Computed values

dolomite-type SrB2SnO6 / DFT-PBE / computed E_gap 3.61 eV
W10GeSi5 (Fmm2, No. 42), +1.2% uniaxial strain along [010] / DFT-PBEsol / computed E_gap 0.00 eV
Ni3Pd2RuSi3 (Amm2, No. 38) / DFT (r2SCAN) / computed E_gap 0.00 eV
CdHgSSe (Pmm2, No. 25) / mBJ / computed E_gap 1.07 eV
ZrHfSr2O6 (I4/m, No. 87), -0.8% biaxial strain in the (001) plane / DFT (LDA) / computed E_gap 3.84 eV
CoMoSi (F-43m, No. 216), on the lattice of HfCoSi / DFT-PBE / computed E_gap 0.00 eV
Ta2LiNaO6 (Cmmm, No. 65) / DFT (LDA) / computed E_gap 2.24 eV
S (P3221, No. 154), -0.75% biaxial strain in the (0001) plane / rev-vdW-DF2 / computed E_gap 1.76 eV [measured: unstrained S (native sulfur, Fddd): band gap = 2.6 eV (approximate)]
TiSnSr2O6 (P4/mmm, No. 123), on the lattice of Sr2SnZrO6 / hybrid DFT (HSE06) / computed E_gap 2.88 eV
Ruddlesden-Popper TiSr2O4 (I4/mmm, No. 139) / GW (G0W0 from PBEsol) / computed E_gap 3.97 eV [measured: band gap = 3.5 eV (powder, UV-Vis against BaSO4)]
ZrHf2BC2 (P3m1, No. 156), +2% uniaxial strain along [0001], other dimensions held / DFT-PBE / computed E_gap 0.00 eV
Al2CuRh (P4mm, No. 99), +1% biaxial strain in the (001) plane / DFT (r2SCAN) / computed E_gap 0.00 eV
WMo3S4Te4 (Pm) / DFT-PBE / computed E_gap 0.55 eV
PdAu4Cu3Sn4 (C2/m) / DFT (LDA) / computed E_gap 0.00 eV
Mg2GeSiO6 (Cc, No. 9), +1.5% shear strain between [100] and [010] / DFT-PBEsol / computed E_gap 3.57 eV
GeSiO4 (Cmmm, No. 65), +1% uniaxial strain along [100] / DFT (LDA) / computed E_gap 3.35 eV
Al2GaInN4 (P1, No. 1) / HSE06@PBE / computed E_gap 2.85 eV
Sn4SSeTe2 (Pm, No. 6), +1.6% biaxial strain in the (001) plane / GW (G0W0 from PBE) / computed E_gap 0.88 eV
In2CuAgSe4 (Ama2, No. 40) / DFT (r2SCAN) / computed E_gap 0.00 eV [measured: In2CuAgSe4 (alloy, I-42d): band gap = 1.09 eV (film, 300 K, optical transmission)]
Te2MoO9 (Cmmm, No. 65), at 5 GPa / PBE0@PBE / computed E_gap 2.52 eV
GeSc2Se2Te2 (I-4m2) / DFT-PBE (remark: doubtful: the gap is so narrow that the bands may be crossed or inverted) / computed E_gap 0.13 eV
Sn2Ge3Si3 (P3m1), at 2 GPa / DFT (LDA) / computed E_gap 0.00 eV
InAgI2, freestanding sheet, +1.6% uniaxial strain along a shortest lattice vector, other dimensions held / HSE06@PBE / computed E_gap 2.80 eV
AlB3N4 (Pmm2, No. 25), at 3 GPa / HSE06@PBE / computed E_gap 3.55 eV
Ga3InAs4 (P3m1, No. 156) / DFT (r2SCAN) / computed E_gap 0.35 eV [measured: In0.25Ga0.75As (alloy, F-43m): band gap = 1.18 eV (film, strained on GaAs, optical measurement)]
tetradymite-type Sb2SeTe2, +3% biaxial strain in the (0001) plane / hybrid DFT (HSE06) (remark: doubtful: the step to a band edge, which was taken from another method's bands, may not hold here) / computed E_gap 0.00 eV [measured: unstrained Sb2SeTe2 (R-3m): band gap = 0.34 eV (296 K, optical transmission)]
B6N5P (P-62m, No. 189) / HSE06@PBE / computed E_gap 1.87 eV
Hg3S2Se (Imm2) / DFT (r2SCAN) / computed E_gap 0.00 eV
ScCsCl4 (P42/nmc, No. 137), +1% biaxial strain in the (001) plane / rev-vdW-DF2 / computed E_gap 4.58 eV
cubic HfSrO3 (Pm-3m, No. 221), at 3 GPa / GW (G0W0 from PBE) / computed E_gap 5.53 eV [measured: HfSrO3 (cubic perovskite, Pm-3m) at ambient pressure: band gap = 6.1 eV]
NbO2 (I41/amd, No. 141), +3% uniaxial strain along [001] / DFT (LDA) / computed E_gap 0.00 eV [measured: unstrained NbO2 (I41/a): band gap = 0.88 eV]
Ga2CdSe4 (I-4, No. 82), on the lattice of CdGa2S4 / HSE06@PBE / computed E_gap 2.43 eV [measured: unstrained Ga2CdSe4 (defect chalcopyrite, I-4): band gap = 2.43 eV (298 K)]